Computed values

compound & symmetry & case & method & remark & result & measured \\
\hline
BiFeO6PbTi & Imm2 & (100) biaxial strain, ε = -0.5% & r2SCAN & - & hole mass (harmonic mean over directions) 0.538 m_e; largest spin moment on one atom 4.022 μB; energy relative to the unstrained cell 0.590 meV/atom; mean in-plane stress, positive in tension -1.010 GPa & - \\
Au & Fm-3m & - & PBE & - & volume 17.9 Å³ per atom & volume = 16.88 Å³/atom (293 K, diffraction) \\
Ga3AlN4 & Amm2 & - & revTPSS & - & electron effective mass 0.18 electron masses & - \\
Ge2HfO6Sn & P4/mmm & - & PBEsol & - & formation energy -1.70 eV per atom & - \\
Al6Cu2NiRu3 & Cmmm & - & rev-vdW-DF2 & - & computed band gap 0.00 eV & - \\
AlLa2O6Y & P4/mmm & - & LAK & - & volume 13.7 Å³ per atom & - \\
MgO4SnZn & Imma & 3 GPa & PBEsol & doubtful & hole mass (harmonic mean over directions) 1.532 m_e & - \\
Sn & Pmmn & - & LDA & - & density of states within about 0.4 eV of the Fermi level 0.548 states/eV per atom & - \\
ordered Ge2.5Sn0.5N4 & Pm & (100) biaxial strain, ε = +1% & PBE & - & lattice constant a 8.174 Å; lattice constant b 3.202 Å; lattice constant c 8.367 Å; density 5.191 g/cm³; mean distance to the nearest neighbour 1.873 Å; shortest distance from Sn to its first shell of neighbours 1.987 Å & - \\
Hf3Se6Te4Ti2 & P3m1 & - & PBE+D3(BJ) & - & volume 24.6 Å³ per atom & - \\
InN3Sc2 & C2/m & +3.6% shear, axes [010] and [001] & PBEsol & - & computed smallest direct gap 1.621 eV & - \\
SiGe7 & P-43m & - & GW (G₀W₀@PBE) & - & computed band gap 0.76 eV & - \\
Pd6Ge2Si & P-6 & +0.5% biaxial strain in the (0001) plane & r2SCAN & - & lattice constant a 6.637 Å; lattice constant c 3.509 Å; density 10.07 g/cm³; mean distance to the nearest neighbour 2.483 Å; shortest distance from Pd to its first shell of neighbours 2.425 Å; longest distance from Pd to its first shell of neighbours 2.993 Å & - \\
MgCNi3 & Pm-3m & -2.4% biaxial strain in the (001) plane, other dimensions held & PBE & - & density of states within about 0.2 eV of the Fermi level 0.839 states/eV per atom & - \\
2H-WS2 & P63/mmc & - & HSE06 & - & computed band gap 1.58 eV & band gap = 1.35 eV (indirect) \\
PbSiBr6 & C2 & - & B3PW91 & - & computed band gap 3.30 eV & - \\
Li3Sb & Fm-3m & (111) biaxial strain, ε = -1.2% & GLLB-SC & - & hole mass (harmonic mean over directions) 0.315 m_e & - \\
MnPt3 & P4/mmm & - & PBEsol & not the ground state & formation energy -0.28 eV per atom & - \\
beta-Li3PO4 & Pmn21 & +2.4% uniaxial strain along [001] & PBEsol & - & hole mass (harmonic mean over directions) 3.398 m_e & - \\
As3Ga2In & Imm2 & +1.5% axial strain in the [001] direction & GFN1-xTB (tight binding) & - & volume 24.5 Å³ per atom & - \\
PbFe3Mn4O12 & R-3 & - & r2SCAN & - & magnetic moment 0.00 μB per atom & - \\
Ga2In2S3Se & P3m1 & (0001) biaxial strain, ε = +0.5% & PBE+D3(BJ) & - & strain normal to the (0001) plane -0.294 % & - \\
ThHf2O6 & P-31m & - & r2SCAN & doubtful: two programs disagree under PBEsol & formation energy -3.82 eV per atom & - \\
I3InTl2 & Cmmm & - & WC & - & electron effective mass 0.27 electron masses & - \\
Se2SnZn & P4/mmm & in the unit cell of SnZnTe2 & PBE & - & mean distance to the nearest neighbour 3.234 Å; mean distance from the Se site to its 14 nearest neighbours 3.472 Å & - \\
ordered Cd0.5Zn0.5S & P3m1 & - & LDA (VWN) & - & computed band gap 1.15 eV & - \\
L11 NiCu & R-3m & - & PBEsol & - & volume 10.8 Å³ per atom & - \\
Nb6SnZn & Pm-3 & - & PBE & - & formation energy -0.05 eV per atom & - \\
NaCuO2 & Cmc21 & - & SevenNet-l3i5 (machine-learned potential) & - & energy relative to the Cmcm structure 50.69 meV/atom & - \\
Al4SSeTe2 & P3m1 & (0001) biaxial strain, ε = +3% & PBE+D3(BJ) & - & volume 27.7 Å³ per atom & - \\
Ni3Si & Pm-3m & (001) plane strained biaxially by +2%, remaining dimensions unchanged & WC & doubtful & density of states within about 0.2 eV of the Fermi level 0.473 states/eV per atom & - \\
Mo3N4V & P-3m1 & (0001) biaxial strain, ε = +2% & PET-OMat-S (machine-learned potential) & - & volume 10.0 Å³ per atom & - \\